Simulation summary

Formula & Space group & lab value & Theory & Remark & Highest-frequency Γ mode without LO–TO splitting [1/cm] \\
\hline
rock-salt RbCl & Fm-3m & RbCl (Fm-3m): highest zone-centre phonon = 118 cm⁻¹ (film, far-infrared transmission) & vdW-DF-cx & without LO-TO splitting & 115 \\
spinel zinc gallate & - & highest zone-centre phonon = 706 cm⁻¹ (powder, Raman) & r2SCAN+D3 & without LO-TO splitting & 717 \\
titanium trisulfide & P2_1/m & highest zone-centre phonon = 559 cm⁻¹ (298 K, Ag mode, Raman) & MS2 & without LO-TO splitting & 559 \\
aluminum arsenide & - & highest zone-centre phonon = 363 cm⁻¹ (zinc blende, Raman) & optB88-vdW & without LO-TO splitting & 348 \\
AlTa4C3 MAX phase & - & highest zone-centre phonon = 685 cm⁻¹ (α, highest Raman-active mode, E1g, Raman spectroscopy) & r2SCAN & without LO-TO splitting & 680 \\
rocksalt manganese(II) oxide & - & highest zone-centre phonon = 262.1 cm⁻¹ (rock salt, paramagnetic, 300 K, inelastic neutron scattering) & LAK & without LO-TO splitting & 232 \\
HgCr2S4 & Fd-3m & - & r2SCAN+D3 & D3 may have made this false; without LO-TO splitting & 392 \\
chalcopyrite silver gallium sulfide & I-42d & highest zone-centre phonon = 368.3 cm⁻¹ (E(TO) mode) & r2SCANh & without LO-TO splitting & 366 \\
KI & Fm-3m & KI (Fm-3m): highest zone-centre phonon = 101 cm⁻¹ (film, far-infrared transmission) & BLYP & without LO-TO splitting & 78 \\
rock-salt LiCl & Fm-3m & LiCl (Fm-3m): highest zone-centre phonon = 201 cm⁻¹ (film, far-infrared transmission) & HSE06+D3 & without LO-TO splitting & 224 \\
Cu2ZnSnSe4 & I-42m & Cu2ZnSnSe4 (I-4): highest zone-centre phonon = 236 cm⁻¹ (powder, Raman) & optB86b-vdW & without LO-TO splitting & 218 \\
trigonal lithium hexafluorozirconate & - & - & rev-vdW-DF2 & without LO-TO splitting & 566 \\
α-sodium thioantimonate & - & - & SCAN & without LO-TO splitting & 387 \\
rocksalt sodium bromide & - & NaBr (Fm-3m): highest zone-centre phonon = 135 cm⁻¹ (film, far-infrared transmission) & PET-OMAD, harmonic, on a structure that the potential relaxed and DFT didn't & without LO-TO splitting & 136 \\
LiV3O8 & P21/m & - & PBE & without LO-TO splitting & 1024 \\
orthorhombic antimony trisulfide & - & - & PBE0 & without LO-TO splitting & 363 \\
vanadium aluminum carbide MAX phase & - & - & B3LYP & without LO-TO splitting & 674 \\
rutile-type manganese(II) fluoride & - & highest zone-centre phonon = 476 cm⁻¹ (rutile, single crystal, 298 K, B2g, highest Raman-active mode; infrared modes not listed, Raman scattering) & rev-vdW-DF2 & without LO-TO splitting & 450 \\
indium antimonide & - & highest zone-centre phonon = 180 cm⁻¹ (zinc blende, Raman spectroscopy) & B3LYP & without LO-TO splitting & 166 \\
cubic cobalt(II,III) oxide & - & highest zone-centre phonon = 689.6 cm⁻¹ (polycrystal, 295 K, Raman) & r2SCAN+D4 & without LO-TO splitting & 692 \\
ZnAl2O4 spinel & Fd-3m & highest zone-centre phonon = 758 cm⁻¹ (single crystal, Raman) & HSEsol & without LO-TO splitting & 796 \\
AlSb & F-43m & highest zone-centre phonon = 319 cm⁻¹ (infrared reststrahlen reflectivity) & HSE06+D3 & without LO-TO splitting & 333 \\
orthorhombic aluminum tungstate & - & - & LDA & without LO-TO splitting & 1059 \\
tetragonal spinel manganese(II,III) oxide & - & highest zone-centre phonon = 660 cm⁻¹ (tetragonal spinel, single crystal, 300 K, Raman scattering) & PBE+U & without LO-TO splitting & 608 \\
carobbiite (potassium fluoride) & - & highest zone-centre phonon = 185.8 cm⁻¹ & PET-MAD, harmonic, on a structure that the potential relaxed and DFT didn't & without LO-TO splitting & 204 \\
sodium nitrite & Imm2 & highest zone-centre phonon = 1327 cm⁻¹ (powder, Raman) & vdW-DF-cx & without LO-TO splitting & 1316 \\
Cs2SO4 & Pnma & - & MS2 & without LO-TO splitting & 1124 \\
fluorite zirconia & - & ZrO2 (monoclinic, P21/c): highest zone-centre phonon = 753 cm⁻¹ (powder, Raman spectroscopy) & BEEF-vdW & without LO-TO splitting & 549 \\
chalcopyrite copper gallium sulfide & I-42d & highest zone-centre phonon = 372 cm⁻¹ (chalcopyrite, Raman spectroscopy) & r2SCANh & without LO-TO splitting & 368 \\
Cs2AgBiBr6 & Fm-3m & highest zone-centre phonon = 177.3 cm⁻¹ (single crystal, multi-wavelength Raman spectroscopy) & r2SCAN-L & without LO-TO splitting & 173 \\
zincblende zinc sulfide & F-43m & highest zone-centre phonon = 277 cm⁻¹ (Raman scattering at room temperature) & r2SCAN+D4 & without LO-TO splitting & 279 \\
K3SbS4 & Cmc21 & highest zone-centre phonon = 390 cm⁻¹ (powder, Raman) & PBE & without LO-TO splitting & 362 \\